First-principles data

Crystal, Symmetry, Functional, Remark, Formation energy [eV/atom], observed
lithium niobate (LiNbO3), C2/m, MACE-MPA-0 (machine-learned potential), -, -2.59, "LiNbO3 (rhombohedral, R3c): formation enthalpy -1342 kJ/mol (powder, 298 K, oxide melt solution calorimetry with thermochemical cycle)"
TiZrS2Se2, P3m1, optB88-vdW, -, -1.44, -
TaFeS4, Cmmm, DFT-PBE, -, -0.56, -
HfWO5, Amm2, DFT-PBE, doubtful: it includes the strain energy of another functional's geometry, -2.56, -
TiPbY2O6, R32, DFT-PBEsol, -, -2.72, -
titanium arsenide (TiAs), F-43m, PET-OMat-S (machine-learned potential), -, -0.27, TiAs (P63/mmc): formation enthalpy -149.7 kJ/mol
cubic perovskite cesium copper trichloride, -, DFT-PBE, -, -1.13, -
AgAuTe4, P2/c, PET-MAD-S 1.6 (machine-learned potential), -, -0.08, -
Fe8Zn3CrO16, C222, PBE+U, -, -1.74, -
NaScNb2O6, P4/mmm, MACE-MPA-0 (machine-learned potential), -, -2.50, -
Cu4SnN4, P-43m, DFT-PBE, doubtful: it includes the strain energy of another functional's geometry, 0.77, -
RuPbO3, Pm-3m, DFT-r2SCAN, -, -1.10, -
Hf3Ge2, P63/mmc, DFT-PBE, -, -0.10, -
Sn2Ni8ZrBa, Cmmm, DFT-PBE, -, -0.15, -
VNi4Si10, R-3m, SevenNet-0 (machine-learned potential), -, -0.33, -
γ-cobalt orthosilicate, -, DFT (LDA), doubtful: it includes the strain energy of another functional's geometry, -1.82, "Co2SiO4 (Pnma): formation enthalpy -353 kcal/mol (single crystal, 298 K)"
silver metagermanate (Ag2GeO3), Cmc21, revTPSS, doubtful: it includes the strain energy of another functional's geometry, -0.79, -
InBAlN3, P3m1, PET-OMat-S (machine-learned potential), -, -0.38, -
ordered NbS1.5Te0.5, Imm2, optB88-vdW, doubtful: it includes the strain energy of another functional's geometry, -1.02, -
MoReTi2S8, P3m1, PBE+D3(BJ), -, -0.99, -
AlInNSb, P3m1, PET-OMat-S (machine-learned potential), -, -0.01, -
AlSmGe, I41md, SevenNet-l3i5 (machine-learned potential), -, -0.68, -
anatase titanium dioxide, -, WC, -, -3.11, "formation enthalpy -941.4 kJ/mol, or -3.252 eV/atom (anatase, 298 K)"
Cd3P2, Pn-3m, DFT-PBEsol, -, 0.16, "Cd3P2 (P42/nmc): formation enthalpy -120 kJ/mol (298 K, thermochemical tables)"
Pb2ZrSnO6, P4/mmm, DFT-PBEsol, doubtful: it includes the strain energy of another functional's geometry, -2.07, -
TaMoCSi, R3m, DFT (LDA), -, -0.27, -
MoSeTe, P-6m2, DFT (LDA), doubtful: it includes the strain energy of another functional's geometry, -0.47, -
ZrLa2MgO6, P21/c, MACE-MPA-0 (machine-learned potential), -, -3.45, -
hexagonal barium hydride, -, DFT-PBEsol, -, -0.54, "BaH2 (distorted PbCl2 type, Pnma): formation enthalpy -40.9 kcal/mol"
NiPt2Co, Cmmm, DFT-r2SCAN, not the ground state; doubtful: it includes the strain energy of another functional's geometry, -0.12, -
ordered WGe0.5Si1.5, Aem2, DFT-PBEsol, -, -0.32, -
In4BSc3N8, P3m1, DFT-r2SCAN, -, -0.68, -